Crystal & Space group & Case & Functional & Remark & V/N [A^3/atom] & observed \\
\hline
cubic Mn$_3$Pb & Pm-3m, #221 & - & SevenNet-0 (machine-learned potential) & not the ground state & 16.7 & - \\
orthorhombic CdBeSSe & Pmn2$_1$, #31 & - & DFT (PBEsol) & - & 20.4 & - \\
Mo2CoB2 & Immm & +1% biaxial strain in the (001) plane & hybrid DFT (HSE06) & - & 10.1 & - \\
Ti6GeSi2 & P-62m & - & DFT (PBEsol) & - & 15.5 & - \\
Co2Fe & C2/c & +1.2% uniaxial strain along [010] & EAM (force field) & - & 11.3 & - \\
yavapaiite-type SrGeP$_2$O$_8$ & C2/m, #12 & - & SevenNet-0 (machine-learned potential) & - & 12.7 & SrGeP2O8 (C2/c): volume = 12.17 Å³/atom (293 K, diffraction) \\
Ba3RaF8 & Pm-3m & - & r2SCAN-L & - & 20.1 & - \\
tetragonal TiW & I4/mmm, #139 & - & SG4 & - & 15.8 & - \\
SrPtPdZn & R3m & - & MACE-MPA-0 (machine-learned potential) & - & 22.4 & - \\
BaLaF5 & C2/c & - & SevenNet-l3i5 (machine-learned potential) & - & 17.1 & - \\
orthorhombic LuAlTa$_2$O$_8$ & Imm2, #44 & - & DFT (r2SCAN) & - & 11.5 & - \\
orthorhombic ordered Sn$_{0.625}$Si$_{0.375}$ & Amm2, #38 & - & rVV10 & - & 30.1 & - \\
rhombohedral BeZnSTe & R3m, #160 & +1.6% axial strain in the [0001] direction & mBEEF & - & 21.4 & - \\
trigonal V$_3$ZrS$_5$Te$_3$ & P3m1, #156 & - & r2SCAN+D3(BJ) & - & 21.7 & - \\
In2Al3As3P2 & R3m & -1% biaxial strain in the (0001) plane & DFT (r2SCAN) & - & 23.6 & - \\
monoclinic ordered CdSiP$_{0.5}$Sb$_{0.5}$As & C2, #5 & +1% axial strain in the [010] direction & DFT (LDA) & - & 23.7 & - \\
monoclinic CuF$_3$ (copper(III) fluoride) & C2/m, #12 & (001) biaxial strain, ε = -1.6% & PET-OMat-S+D3(BJ) (machine-learned potential) & - & 12.3 & - \\
tetragonal Mg$_5$PdIn & P4/mmm, #123 & - & revTPSS & - & 21.1 & - \\
Sr₂MnWO₆ & I4/m, #87 & - & DFT (PBEsol) & not the ground state & 12.3 & Sr2MnWO6 (P21/c): volume = 12.92 Å³/atom (diffraction) \\
ScSbF6 & C2/m & - & DFT (PBEsol) & - & 18.4 & - \\
tetragonal BaAg$_2$Sn$_2$ & I4/mmm, #139 & (100) biaxial strain, ε = -1.5% & TM & - & 25.5 & unstrained BaAg2Sn2 (I4/mmm): volume = 26.26 Å³/atom (diffraction) \\
CuHg2GaTe3S & Cm & +3.6% biaxial strain in the (001) plane & DFT (PBEsol) & - & 28.6 & - \\
Mg2CdSc6In3 & C2/m & +2.4% biaxial strain in the (100) plane & hybrid DFT (HSE06) & - & 23.1 & - \\
trigonal Sn$_3$Pb$_3$Si$_2$ & P3m1, #156 & - & DFT (PBEsol) & - & 32.8 & - \\